According to PBE0@PBE, demicheleite-(Cl) (BiSCl) ((001)-plane biaxial strain: +3%) has a computed band gap of 3.02 eV. When unstrained BiSCl (SbSI type, Pnma) is measured, the band gap is 1.89 eV.
According to PET-MAD-S 1.6 (machine-learned potential), SnSi3 (R3m) has a volume of 23.6 Å³ per atom.
At the PBEsol level, PtInAl (F-43m) (+1.2% biaxial strain in the (001) plane) shows a lowest optical phonon at the zone centre (negative if imaginary) of 158.9 cm⁻¹.
According to r²SCAN+rVV10, orthorhombic Sn₂SSe (Pmm2, No. 25) (uniaxial [010] strain of -1%) has a volume of 25.6 Å³ per atom.
At the PBEsol level, orthorhombic Os₂Si₃ (osmium silicide) (Pbcn, No. 60) shows a volume of 14.0 Å³ per atom. When Os2Si3 (Pbcn) is measured, the volume is 13.74 Å³/atom (diffraction).
According to HSEsol, a freestanding sheet of As₄Se₄BrClI₂ (uniaxial Δa/a0 = +1.5%, with a the shortest lattice vector) has an ionization energy of 5.91 eV.
According to PBE, rock-salt NbC (Fm-3m, No. 225) has a volume of 11.3 Å³ per atom. Measurements on NbC (Fm-3m) find a volume of 11.16 Å³/atom (diffraction).
According to PBEsol, monoclinic RuPdSi₂ (ruthenium palladium silicide) (P2₁, No. 4) has a formation energy of -0.66 eV per atom.
According to EAM (force field), trigonal TaW₂ intermetallic (P-3m1, No. 164) has a volume of 16.5 Å³ per atom.
At the r2SCAN level, tetragonal Ba₂ScTaO₆ (barium scandium tantalum oxide) (P4/mmm, No. 123) shows a computed band gap of 1.40 eV. When Ba2ScTaO6 (Fm-3m) is measured, the band gap is 4.66 eV (powder, diffuse reflectance).
At the optB88-vdW level, trigonal Zn₆SSe₃Te₂ (P3m1, No. 156) shows a hole mass (harmonic mean over directions) of 0.218 m_e, a shear modulus (Hill average) of 23.17 GPa, a Young's modulus (Hill average) of 61.94 GPa, an elastic constant C11 of 101.8 GPa and an elastic constant C12 of 48.42 GPa.
According to HSE06@PBE, orthorhombic Cd₂Zn₆SeS₅Te₂ (Cmm2, No. 35) has a computed band gap of 1.67 eV.
According to PBEsol, trigonal TiNb₂MoN₄ (titanium niobium molybdenum nitride) (P-3m1, No. 164) has a volume of 10.2 Å³ per atom.
At the SevenNet-l3i5 (machine-learned potential) level, SnGe (F-43m) shows a shear modulus (Hill average) of 15.55 GPa, a Young's modulus (Hill average) of 42.62 GPa, an elastic constant C11 of 73.64 GPa, an elastic constant C12 of 45.32 GPa, an elastic constant C44 of 16.56 GPa and a Poisson's ratio (Hill average) of 0.370.
According to PET-MAD-S 1.6 (machine-learned potential), W2MoO9 (Cmmm) has a shear modulus (Hill average) of 111.0 GPa, a Young's modulus (Hill average) of 272.7 GPa, a Poisson's ratio (Hill average) of 0.228, a longitudinal speed of sound in a polycrystal of 7.474 km/s, a transverse speed of sound in a polycrystal of 4.435 km/s and an elastic Debye temperature of 594.2 K.
According to PET-OMAD-S (machine-learned potential), rock-salt SiC (remark: doubtful: it includes the strain energy of another functional's geometry) has a formation energy of 0.39 eV per atom. In the lab, SiC (3C, F-43m) shows a formation enthalpy of -0.325 eV/atom (298 K).
At the HSE06@PBE level, orthorhombic Sb₂Se₃ (Pnnm, No. 58) shows a computed smallest direct gap of 0.680 eV. In experiments on Sb2Se3 (Pnma), the smallest direct gap is 1.22 eV.
At the PBE level, monoclinic Ti₃SiO₈ (P2/m, No. 10) ((001)-plane biaxial strain: -2.4%) (remark: doubtful) shows an electron effective mass of 1.01 electron masses.
According to TPSS, tetragonal W₇Mo intermetallic (P-4m2, No. 115) (uniaxially strained by +3% along [110], zero transverse strain) has a density of states within about 0.2 eV of the Fermi level of 0.354 states/eV per atom.
According to PBE, hexagonal Fe₂CoPd intermetallic (P-6m2, No. 187) has a volume of 12.7 Å³ per atom.
According to r²SCAN+SOC, Y3Sc2InAs6 (P3m1) (remark: doubtful: it includes the strain energy of another functional's geometry) has a formation energy of -1.43 eV per atom.
According to PBEsol, orthorhombic MoNiCuAl intermetallic (Pmmm, No. 47) ((001)-plane biaxial strain: +1%, cell clamped out of plane) has a mean distance to the nearest neighbour of 2.626 Å, a shortest distance from Cu to its first shell of neighbours of 2.626 Å and a longest distance from Cu to its first shell of neighbours of 2.663 Å.
At the PBE level, tetragonal HfNbC₂ (hafnium niobium carbide) (P4/mmm, No. 123) ((001)-plane biaxial strain: +1.5%) shows a computed band gap of 0.00 eV.
At the LDA level, NiAl2 (P-3m1) (+0.5% biaxial strain in the (0001) plane) (remark: doubtful) shows a mean Fermi velocity of 5.797 10⁵ m/s.